Simulation summary

r2SCAN meta-GGA run on CdSn3Se4 (R-3m), (10-10) surface, 3.6 Å film (remark: doubtful: it includes the strain energy of another functional's geometry) finished: surface energy σ = 0.3 J/m2
HSE06 hybrid DFT run on delafossite AgAlO2 (R-3m), Ge substituting for Ag, 14.3% Ge finished: theoretical maximum bandgap in the neighbourhood of the Fermi energy = 1.340 eV, theoretical E_gap (HOMO-LUMO) = 0.000 eV, net μ_spin per cell = 1 μ_B, largest atomic spin magnetic moment = 0.266 μ_B [observed: undoped AgAlO2 (3-layer polytype, R-3m): band gap 3.2 eV (powder, diffuse reflectance)]
r2SCAN meta-GGA run on SrIrZnSn (R3m), Pb substituting for Sn, 1 in 8 finished: substitution energy = 0.5 eV
MVS run on monoclinic Nb2Ta8Zr (001) surface (C2/m, #12), film thickness 14.3 Å finished: vacuum work function = 3.7 eV
r2SCAN meta-GGA run on orthorhombic GaInPSb (100) surface (Pmm2, #25), film thickness 6.3 Å finished: ionisation energy = 4.7 eV
HSE06 hybrid DFT run on tetragonal Al2SSe2 (I41md, #109) finished: theoretical maximum bandgap in the neighbourhood of the Fermi energy = 3.617 eV, theoretical E_gap (HOMO-LUMO) = 3.617 eV
DFT (PBEsol) run on cubic Sc3SiC (Pm-3m, #221), point defect Ni_{Si}, substitution level 1/7 finished: substitution energy = 1.9 eV
DFT-LDA run on LaY4Al2, (11-20) film, about 8 Å thick (on the ordered crystal's own axes) finished: vacuum work function = 3.6 eV
r2SCAN+rVV10+SOC run on Ru3CuAl4 (Pmmm), Ga substituting for Al (next to 6 Al and 8 Ru), 1 in 16 (remark: doubtful: it includes the strain energy of another functional's geometry) finished: substitution energy = 0.8 eV
MACE-MPA-0 (machine-learned potential) run on tetragonal BiGaSn5In (P4/mmm, #123) (remark: doubtful: it relaxed to a cell whose proportions differ from the given one's by over 8%) finished: average volume per atom = 27 Å³/atom
r2SCAN meta-GGA run on RbUAuTe3 (Cmcm), (110) surface, 8.3 Å film finished: electron affinity (EA) = 3.9 eV
WC run on cubic CoMn3Se4 (P-43m, #215) (remark: not the ground state) finished: net magnetic moment μ = 1.5 μB per atom
r2SCAN meta-GGA run on Cd3Hg2S3Se2 (C2) finished: average volume per atom = 27 Å³/atom
HSE06 hybrid DFT run on LaYGa2Al2 (P-3m1), (11-20) surface, 8.6 Å film finished: theoretical band gap E_g = 0.0 eV
HSE12s run on rhombohedral In4ZnP4S (11-20) surface (R3m, #160), film thickness 8.2 Å finished: electron affinity (EA) = 3.7 eV
DFT (PBEsol) run on MnNi2 (I41/amd), (001) surface, 21.5 Å film finished: vacuum work function = 4.7 eV
DFT-LDA run on BaMgBiH (P4/nmm), (100) surface, 4.7 Å film finished: electron affinity (EA) = 2.2 eV
HSE06@PBE run on GeSiO4 (P21/c) finished: theoretical band gap E_g = 5.1 eV
HSE06 hybrid DFT run on HfTiN2O (I4mm), V substituting for Ti, 1 in 5 finished: theoretical E_gap (HOMO-LUMO) = 1.941 eV, net μ_spin per cell = 1 μ_B, largest atomic spin magnetic moment = 0.952 μ_B
HSE06 hybrid DFT run on tetragonal ZnHg2STe2 (100) surface (I-4m2, #119), film thickness 6.5 Å finished: theoretical band gap E_g = 1.5 eV
r2SCAN+D3(BJ) run on monoclinic TaCl4 (tantalum tetrachloride) (C2/m, #12), neutral point defect V_{Cl} (site 1 of 3), calculated in a cell of 40 atoms finished: mean radial displacement of the defect's first coordination shell (positive outward) = 0.038 Å, largest displacement of a host atom = 0.156 Å
vdW-DF-cx run on monoclinic NiCo (001) surface (C2/m, #12), film thickness 15.1 Å finished: net magnetic moment μ = 1.2 μB per atom
SOGGA11 run on orthorhombic IrCa2Sr (Cmcm, #63), neutral point defect Ca_{Sr}, calculated in a cell of 24 atoms finished: density of states within about 0.4 eV of the Fermi energy = 0.539 states/eV per atom
DFT (PBEsol) run on orthorhombic ordered Ba0.5Sr0.5Al (110) surface (Cmcm, #63), film thickness 8.8 Å finished: surface energy σ = 0.7 J/m2